First-principles data

Crystal & Symmetry & System & Functional & Remark & Result & experiment \\
\hline
Hf6Al3CN2 & C2/m & - & rev-vdW-DF2 & doubtful: it includes the strain energy of another functional's geometry & ΔEf -1.02 eV per atom & - \\
orthorhombic TaVGa & No. 74 & - & DFT (r2SCAN) & - & average volume per atom 15.1 A^3/atom & - \\
orthorhombic InHCl & No. 71 & with the lattice vectors of InHBr & hybrid DFT (HSE06) & - & calculated band gap 2.67 eV & - \\
HfNbSn & I4mm & - & DFT (PBEsol) & - & average volume per atom 19.8 A^3/atom & - \\
hexagonal HfZrMoN3 & No. 187 & - & DFT (PBEsol) & - & average volume per atom 11.0 A^3/atom & - \\
Y2CoAl3 & Cm & - & DFT (PBEsol) & - & ΔEf -0.43 eV per atom & - \\
hexagonal ordered Ba0.25Sr0.75O & No. 194 & - & DFT (r2SCAN) & - & average volume per atom 18.0 A^3/atom & - \\
tetragonal In5AlP6 & No. 115 & - & DFT (r2SCAN) & - & direction-averaged hole mass mh (harmonic mean) 0.215 m_0 & - \\
rhombohedral NaBa2AgBr6 & No. 146 & - & DFT (PBEsol) & - & average volume per atom 33.5 A^3/atom & - \\
W5Mo3 & Pm & - & EAM (force field) & - & bulk modulus B 277 GPa & - \\
orthorhombic TiW2MoS2Se6 & No. 25 & - & revTPSS & - & electronic density of states near the Fermi level (within about 0.4 eV) 0.367 states/eV per atom & - \\
hexagonal Sr2NiAl2Ga & No. 187 & - & BLYP & - & calculated band gap 0.00 eV & - \\
tetragonal BeAu2SiS4 & No. 82 & - & r²SCAN+SOC & - & ΔEf -0.47 eV per atom & - \\
monoclinic Ca2HfZrSbP3 & No. 6 & ε_biax = -1% in the (001) plane & DFT (PBEsol) & - & minimum optical phonon frequency ω_min at the Γ point (imaginary modes negative) 82.21 1/cm & - \\
InFeF6 & P-1 & -0.5% uniaxial strain along [11-20] & r²SCAN+rVV10 & - & average volume per atom 12.9 A^3/atom & - \\
cubic KTaO3 (potassium metatantalate) & No. 221 & +3.6% shear deformation between [110] and [001] & hybrid DFT (HSE06) & - & calculated direct gap Eg,dir 4.026 eV & unstrained KTaO3 (Pm-3m): smallest direct gap 4.15 eV (295 K, spectroscopic ellipsometry) \\
cubic InTe (indium(II) telluride) & No. 225 & - & SCAN & - & electronic density of states near the Fermi level (within about 0.2 eV) 0.463 states/eV per atom; mean magnitude of the group velocity on the Fermi surface 10.01 10⁵ m/s & - \\
trigonal Hf3VP4 & No. 156 & with the lattice vectors of Hf3TiP4 & PBEsol+SOC & - & electronic density of states near the Fermi level (within about 0.2 eV) 0.594 states/eV per atom; maximum local spin moment 0.404 μB; magnitude of the largest atomic orbital magnetic moment 0.019 μB & - \\
Be2Zn2SeTe3 & Cm & - & PET-MAD-S 1.6 (machine-learned potential) & - & average volume per atom 24.0 A^3/atom & - \\
orthorhombic SO2 (sulfurous anhydride) & No. 40 & - & DFT (PBEsol) & doubtful & average volume per atom 14.5 A^3/atom & SO2 (Aea2): volume 18.45 Å³/atom (143 K, diffraction) \\
SiC & Imm2 & +0.8% biaxial strain in the (100) plane & GLLB-SC & - & calculated direct gap Eg,dir 2.319 eV & unstrained SiC (3C, F-43m): smallest direct gap 6.0 eV (298 K) \\
cubic RbNa2As & No. 225 & - & AM05 & - & minimum optical phonon frequency ω_min at the Γ point (imaginary modes negative) 76.46 1/cm & - \\
cubic SrLaFe2O6 & No. 225 & - & r²SCAN+rVV10 & - & net spin moment 0.81 μB per atom & - \\
InGaSe2 & P3m1 & at 1 GPa & HSE06+D3 & - & a-axis lattice constant 3.861 Å; c 16.31 Å; ρ_calc 5.401 g/cm^3; ⟨dNN⟩ 2.543 Å; minimum distance from Ga to its nearest neighbors 2.486 Å; longest Ga–neighbour distance in the first coordination sphere 2.610 Å & - \\